Calculated properties

Formula & Space group & System & observed & Functional & Remark & Result \\
\hline
Cu3Au-type Ni3Pt & - & - & - & PBEsol & - & B_0 237 GPa \\
C2HgN2Se2 & P21/c & - & - & rVV10 & - & m_e* 0.98 mₑ \\
Hf2C & P-3m1 & - & - & HSEsol & - & computed bandgap energy 0.00 eV \\
Mo2RhCo & P4/mmm & - & - & r2SCAN & - & D(E) averaged from about 0.2 eV below to about 0.2 eV above E_F 0.608 states/eV per atom; average v_F 5.568 10⁵ m/s; Voigt–Reuss–Hill shear modulus 141.6 GPa; modulus of elasticity (Hill average) 364.1 GPa; C11 555.5 GPa; C12 106.3 GPa \\
Y2ScZn6Al6 & Fmmm & - & - & PET-OMat-S (machine-learned potential) & - & lowest q = 0 optical phonon frequency ν_opt (minus sign if imaginary) 56.97 cm-1 \\
orthorhombic caesium lead bromide & Pnma & [010] axis strained uniaxially by -0.8% & - & HSE06 & - & computed lowest direct bandgap 3.884 eV; median photon energy hν for optical transitions 6.951 eV \\
Cr2Au3Cu & P4/mmm & - & - & PET-OMat-S (machine-learned potential) & not the ground state & Voigt–Reuss–Hill shear modulus 25.76 GPa; modulus of elasticity (Hill average) 71.95 GPa; C11 119.9 GPa; C12 113.7 GPa; C13 111.3 GPa; C33 133.9 GPa \\
PtNi7 & P-6m2 & - & - & PBEsol & - & heat of formation 0.01 eV atom⁻¹ \\
ordered Zr0.5Ti0.5O2 & P-421m & - & Zr0.5Ti0.5O2 (alloy, Pbcn): band gap = 3.65 eV (diffuse reflectance at room temperature) & GW (G₀W₀@r²SCAN) & - & computed lowest direct bandgap 3.996 eV \\
MgB2GeO6 & R-3 & +3% shear strain between [1-100] and [0001] & - & TM & - & computed bandgap energy 4.65 eV \\
BaNbO3 & Pm-3m & at 12 GPa & - & r2SCAN & - & Voigt-Reuss-Hill Poisson ratio ν_VRH 0.288; v_L (polycrystal) 7.437 km/s; transverse wave speed c_T in a polycrystalline solid 4.055 km/s; θ_D from elastic constants 572.5 K \\
C16H4F6P2O2 & P-1 & - & - & rVV10 & - & lowest q = 0 optical phonon frequency ν_opt (minus sign if imaginary) 34.33 cm-1 \\
CaMgCo4 & F-43m & [001] axis strained uniaxially by -0.75% & - & PBEsol & - & D(E) averaged from about 0.2 eV below to about 0.2 eV above E_F 1.220 states/eV per atom; spin polarisation in the vicinity of the Fermi level -73.36 %; max. atomic spin moment m_s 1.479 Bohr magnetons; magnetocrystalline anisotropy K per atom (K > 0 for an easy axis) -0.013 meV atom⁻¹; magnetocrystalline anisotropy constant K (K > 0 for an easy axis) -0.156 MJ/m³; orbital magnetic moment of the most magnetic element 0.095 Bohr magnetons \\
TaMo3Se8 & Imm2 & - & - & r²SCAN+rVV10 & - & atomic volume 21.0 Å3/atom \\
ReNi7 & P-6m2 & - & - & SCAN & - & computed bandgap energy 0.00 eV \\
MnPt3 & P63/mmc & - & MnPt3 (Pm-3m): volume = 14.83 Å³/atom (diffraction) & r2SCAN & - & atomic volume 15.0 Å3/atom \\